LiCl (Fm-3m): calculated and measured properties

Band gap: measured: 9.4 eV; 9.5 eV (rock-salt, approximate); 9.3 eV (NaCl structure) | calculated: HSE06+D3 8.20 eV
Density: measured: 2.068 g/cm³ (rock salt, 295 K, X-ray density) | calculated: HSE06+D3 2.26 g/cm³
Formation energy: measured: -408.4 kJ/mol, or -2.116 eV/atom (formation enthalpy, cubic, 298 K); -408 kJ/mol, or -2.11 eV/atom (formation enthalpy, 298 K); -408.27 kJ/mol, or -2.1157 eV/atom (formation enthalpy, powder, 298.15 K, solution calorimetry); -96 kcal/mol, or -2.08 eV/atom (formation enthalpy, NaCl structure, 298 K) | calculated: HSE06+D3 -2.091 eV/atom
Volume: measured: 17.00 Å³/atom (diffraction) | calculated: HSE06+D3 15.59 Å³/atom